| Crystal | Symmetry | Case | measured | Theory | Remark | Result |
|---|---|---|---|---|---|---|
| zircon-type ScPO4 | I41/amd | - | - | PBEsol, harmonic, on the crystal relaxed again in that | - | highest zone-center phonon frequency with LO-TO splitting 1177 cm-1 |
| orthorhombic CsGeB3O7 | Pna21 | - | a = 9.542, b = 9.823, c = 7.009 Å (293 K, diffraction, on the paper's own axes) | DFT-PBEsol | - | lattice parameter along the a axis 9.581 angstrom; b lattice parameter 9.837 angstrom; unit-cell edge length c 7.020 angstrom |
| diopside (CaMgSi2O6) | C2/c | - | a = 9.743, b = 8.923, c = 5.251 Å (on the paper's own axes) | RPBE | - | lattice parameter along the a axis 10.023 angstrom; b lattice parameter 9.168 angstrom; unit-cell edge length c 5.399 angstrom; β 107.07 ° |
| columbite cobalt niobate | - | - | - | DFT-r2SCAN | - | energy of cohesion 6.39 eV atom⁻¹ |
| calcite-type ferric borate | R-3c | - | - | vdW-DF-cx | in its own antiferromagnetic order | net magnetization 0.00 μB/atom |
| filled skutterudite LaFe4Sb12 | - | - | bulk modulus 88.9 GPa (polycrystal, experimental value quoted from Recknagel et al.) | revPBE+D3 | - | K_0 102 GPa |
| monoclinic Li2MoO3(TeO3) | P21/c | - | - | revPBE | - | ΔH_f -1.68 eV atom⁻¹ |
| wolframite nickel(II) tungstate | - | - | highest zone-centre phonon 892 cm⁻¹ (monoclinic wolframite, single crystal, 300 K, polarized Raman scattering) | PET-OMat, harmonic, on a structure that the potential relaxed and DFT didn't | without LO-TO splitting | highest optical phonon frequency at Γ 846 cm-1 |
| wurtzite zinc(II) oxide | - | - | band gap 3.2 eV (bulk) | DFT-PBEsol | - | theoretical min. direct gap 0.71 eV |
| stolzite (PWO) | - | structure from r2SCAN relaxation | band gap 4.7 eV (thermoluminescence and photocurrent) | LC-ωPBE | - | theoretical VBM–CBM gap 9.46 eV |
| alpha-boron suboxide | - | - | a = 5.385, c = 12.32 Å (rhombohedral, alpha-boron related, hexagonal setting, powder X-ray diffraction) | AM05 | - | lattice parameter along the a axis 5.367 angstrom; unit-cell edge length c 12.261 angstrom |
| cubic Fe2CoGa | F-43m | - | Fe2CoGa (L2_1, Fm-3m): saturation moment per atom 1.27 μB | BEEF-vdW | - | net magnetization 1.44 μB/atom |
| monoclinic cupric fluoride | - | - | formation enthalpy -128.8 kcal/mol (single crystal, 298.15 K, fluorine combustion calorimetry) | BEEF-vdW, with its ensemble's spread | - | ΔH_f -1.62 eV atom⁻¹ |
| orthorhombic iridium(IV) sulfide | Pnma | - | formation enthalpy -138 kJ/mol | vdW-DF2 | - | ΔH_f -0.43 eV atom⁻¹ |
| brucite Mg(OH)2 | P-3m1 | - | bulk modulus 36.7 GPa (brucite (CdI2-type, trigonal), single crystal, 300 K, Brillouin spectroscopy) | optB86b-vdW, Reuss's bound, as under hydrostatic pressure | - | K_0 46 GPa |
| calcite-type manganese(II) carbonate | - | - | - | rev-vdW-DF2 | in its own antiferromagnetic order | net magnetization 0.00 μB/atom |